| Crystal | Symmetry | System | experiment | Method | Remark | Result |
|---|---|---|---|---|---|---|
| PdPtSbBi | P3m1 | - | - | PBEsol | - | cell parameter a 4.216 Å; unit-cell edge length c 5.556 Å; mass density 12.27 g/cm^3; mean nearest-neighbor separation 2.752 Å; closest atom–atom distance 2.715 Å |
| trigonal CSi₃ | P3m1, No. 156 | under -0.5% of biaxial strain in the (0001) plane | - | PBEsol | - | cell parameter a 3.369 Å; unit-cell edge length c 11.78 Å |
| hexagonal indium nitride | - | - | a = 3.545, c = 5.703 Å (wurtzite, 298 K) | PBE | - | cell parameter a 3.580 Å; unit-cell edge length c 5.788 Å |
| monoclinic GeSi₅N₈ | Pm, No. 6 | silicon-site indium (In_Si) (site 1 of 5), 1 in 10 | - | PBEsol | - | cell parameter a 7.908 Å; lattice parameter b 2.996 Å; unit-cell edge length c 7.852 Å; average of the 4 shortest interatomic distances from the doping site 2.008 Å; relative change in mean atomic volume 4.766 % |
| orthorhombic TaNbP₂ | Pmm2, No. 25 | - | - | PBEsol | - | cell parameter a 3.286 Å; lattice parameter b 3.317 Å; unit-cell edge length c 5.693 Å |
| hexagonal lead telluride | P6₃/mmc, No. 194 | - | PbTe (cubic, Fm-3m): density 8242 kg/m³ (300 K) | r2SCAN | - | cell parameter a 4.544 Å; unit-cell edge length c 7.929 Å; mass density 7.841 g/cm^3; mean nearest-neighbor separation 3.288 Å; closest atom–atom distance 3.288 Å |
| rhombohedral cadmium silicon arsenide | R3m, No. 160 | - | - | PBEsol | - | cell parameter a 4.096 Å; unit-cell edge length c 20.30 Å |
| monoclinic In₅AlP₄As₂ | Cm, No. 8 | phosphorus-site nitrogen (N_P) (site 2 of 3), 1 in 12 | - | PBEsol | - | cell parameter a 7.122 Å; lattice parameter b 12.38 Å; unit-cell edge length c 7.098 Å; average of the 4 shortest interatomic distances from the doping site 2.180 Å; relative change in mean atomic volume -2.893 % |
| rhombohedral Li₂FeNi₃O₈ | R3̄m, No. 166 | - | - | PBEsol | doubtful | cell parameter a 5.660 Å; unit-cell edge length c 13.77 Å; mass density 4.877 g/cm^3; mean nearest-neighbor separation 1.891 Å; mean Li–neighbor distance (4 nearest neighbors) 1.927 Å |
| A15 Nb3Al | Pm-3n | - | a = 5.187 Å (experimental column of Table I) | r2SCAN | - | cell parameter a 5.180 Å |
| tetragonal Pb₂TeS | P4/mmm, No. 123 | - | - | PBEsol | - | cell parameter a 4.370 Å; unit-cell edge length c 6.212 Å; mass density 8.035 g/cm^3; mean nearest-neighbor separation 3.090 Å; closest atom–atom distance 3.090 Å |
| trigonal WHfSTe₃ | P3m1, No. 156 | - | - | rev-vdW-DF2 | - | cell parameter a 3.604 Å; unit-cell edge length c 13.65 Å |